| Formula | Space group | Case | Theory | Remark | ΔHf [eV/atom] | measured |
|---|---|---|---|---|---|---|
| MnFeNi₂ | #47 | - | RPBE | doubtful: it includes the strain energy of another functional's geometry | -0.03 | - |
| Pb2ZnV2O8 | Cmce | - | PBE+U | - | -2.00 | - |
| Cd₃HgSe₄ | #166 | - | MACE-MPA-0 (machine-learned potential) | - | -0.37 | - |
| PZT 50/50 | #38 | - | vdW-DF-C09 | doubtful: it includes the strain energy of another functional's geometry | -2.68 | - |
| Ti₂AgAl | #123 | - | DFT (PBEsol) | doubtful: it includes the strain energy of another functional's geometry | -0.21 | - |
| cubic Laves phase HfV₂ | - | - | r2SCAN+SOC | - | 0.05 | - |
| InGaAl₂Sb₄ | #156 | P3m1 ordering, 30% unlike pairs | DFT (PBEsol) | - | -0.08 | - |
| Sc2Bi2S3 | R-3m | - | PBE+D3(BJ) | - | -0.73 | - |
| LaLuAl2O6 | R32 | - | SevenNet-0 (machine-learned potential) | - | -3.32 | - |
| Sc₃In₂GaN₆ | #146 | - | PET-OMAD-S (machine-learned potential) | - | -0.98 | - |
| ε-iron monosilicide | #198 | - | TPSS | doubtful: it includes the strain energy of another functional's geometry | -0.58 | formation enthalpy -76.9 kJ/mol (298 K) |
| gallium(III) telluride | - | two-dimensional (2D) nanosheet | DFT (r2SCAN) | - | -0.19 | - |
| VSiC₂ | #156 | - | DFT (PBE) | doubtful: it includes the strain energy of another functional's geometry | 0.07 | - |
| spinel cadmium aluminate | #227 | - | DFT (PBEsol) | - | -2.54 | formation enthalpy -1917 kJ/mol (298 K, Kubaschewski's thermochemical tables) |
| MgZnO₂ | #187 | - | DFT (PBE) | - | -2.00 | - |
| MgH₄ZnO₄ | #10 | - | PBE+D4 | - | -1.46 | - |
| CrNbN2 | Fd-3m | - | DFT (PBEsol) | - | -0.82 | - |
| TaWN₂ | #44 | - | AM05 | doubtful: it includes the strain energy of another functional's geometry | -0.74 | - |
| RuRhAg₂ | #123 | - | DFT (PBE) | - | 0.67 | - |
| Ca₂ZnN₂ | #139 | - | DFT (PBEsol) | - | -0.81 | formation enthalpy -378.9 kJ/mol (powder, high-temperature oxide melt drop solution calorimetry) |
| CsSrBrCl₂ | #123 | - | DFT (PBEsol) | doubtful: it includes the strain energy of another functional's geometry | -2.25 | - |
| Hf₃Nb₃SnSb | #146 | - | PET-OMat-S (machine-learned potential) | - | -0.22 | - |
| In₄Ga₃Sb₇ | #160 | R3m ordering, 14% unlike pairs | PET-OMAD-S (machine-learned potential) | - | -0.08 | - |
| Sn₂SiGe₃ | #8 | - | PET-OMAD-S (machine-learned potential) | - | 0.07 | - |